| formula | symmetry | case | method | ionisation energy by DD-RSH-CAM [eV] | electron affinity by DD-RSH-CAM [eV] | experiment |
|---|---|---|---|---|---|---|
| gallium phosphide | - | (110) face | DD-RSH-CAM, with the vacuum from r²SCAN+rVV10 | 5.78 | 3.44 | ionisation energy = 6.01 eV ((110) face), electron affinity = 3.74 eV ((110) face, photoemission ionisation energy less the band gap) |
| aluminum arsenate | R32 | (011̄2) face | DD-RSH-CAM, with the vacuum from r²SCAN+rVV10 | 12.82 | 4.08 | - |
| ZnTe | F-43m | (110) surface | DD-RSH-CAM, with the vacuum from r²SCAN | 5.88 | 3.26 | ionisation energy = 5.76 eV ((110) face); ZnTe (F-43m): electron affinity = 3.53 eV |
| LiTl3Cl6 | Fm-3m | (110) surface | DD-RSH-CAM, with the vacuum from r²SCAN+rVV10 | 8.92 | 4.92 | - |
| Sb₂Te₅O₁₆F₈ | P1̄ | (001) face | DD-RSH-CAM, with the vacuum from r²SCAN+rVV10 | 13.01 | 7.74 | - |
| Be2TeSe | P-4m2 | (112) surface | DD-RSH-CAM, with the vacuum from r²SCAN+rVV10 | 5.93 | 3.14 | - |